First-principles data

tetragonal Ga₂MgTe₄ [I4̄, tetragonal] by r2SCAN → electron effective mass 0.43 electron masses
Ba2CuAuO4 [C2/m] by PBEsol (remark: without LO-TO splitting) → highest zone-center phonon 618 cm⁻¹
rhombohedral Mg₄SSe₂Te [R3m, rhombohedral] by AM05 → hole mass (harmonic mean over directions) 0.480 m_e
orthorhombic Cd₂MgS₂Te [Imm2, orthorhombic] by PBEsol (remark: doubtful) → static dielectric constant 9.5
hcp Au [P63/mmc], -1% uniaxial strain along [11-20] by PBEsol → lowest optical phonon at the zone centre (negative if imaginary) 36.17 cm⁻¹
orthorhombic Cu₂S₂Se₂SiZn [Fmm2, orthorhombic], at 2 GPa by SevenNet-l3i5 (machine-learned potential) (remark: without LO-TO splitting) → highest zone-center phonon 450 cm⁻¹
orthorhombic Ag₂InSn [Amm2, orthorhombic] by optB86b-vdW (remark: doubtful: it includes the strain energy of another functional's geometry) → formation energy 0.00 eV per atom
monoclinic AlCl₆Y [C2, monoclinic] by vdW-DF-cx → volume 26.2 Å³ per atom
monoclinic Nb₂NiO₆ [C2/m, monoclinic] by PET-OMat-S (machine-learned potential) → lowest optical phonon at the zone centre (negative if imaginary) -104.0 cm⁻¹
Be2Hg2ZnS5 [I-4m2] by LDA → calculated smallest direct gap 1.003 eV
tetragonal OSr₂Te [P4/nmm, tetragonal] by PBEsol (remark: without LO-TO splitting) → highest zone-center phonon 397 cm⁻¹
tetragonal AgBr₄Cs₅ [I4/mmm, tetragonal] by DSH → calculated smallest direct gap 2.764 eV
cubic AsRhTi [F4̄3m, cubic], +2% uniaxial strain along [111] by PBEsol → energy relative to the unstrained cell 3.913 meV/atom, uniaxial stress, positive in tension 3.812 GPa
Cu3AsS4 [P-43m], +0.8% biaxial strain in the (001) plane by HSE06 (remark: doubtful) → calculated smallest direct gap 0.840 eV; vs measured: unstrained Cu3AsS4 (Pmn21): smallest direct gap 1.44 eV (optical and photocurrent spectra)
Y2PtIn [P4/mmm] by PBEsol → resistivity times mean free path, ρλ (in the basal plane) 13.36 10⁻¹⁶ Ω m², resistivity times mean free path, ρλ (along c) 18.05 10⁻¹⁶ Ω m², Poisson's ratio (Hill average) 0.337, longitudinal speed of sound in a polycrystal 3.759 km/s, transverse speed of sound in a polycrystal 1.863 km/s, elastic Debye temperature 218.7 K
trigonal Al₂In₂PSb₃ [P3m1, trigonal] by HSE06 → volume 29.7 Å³ per atom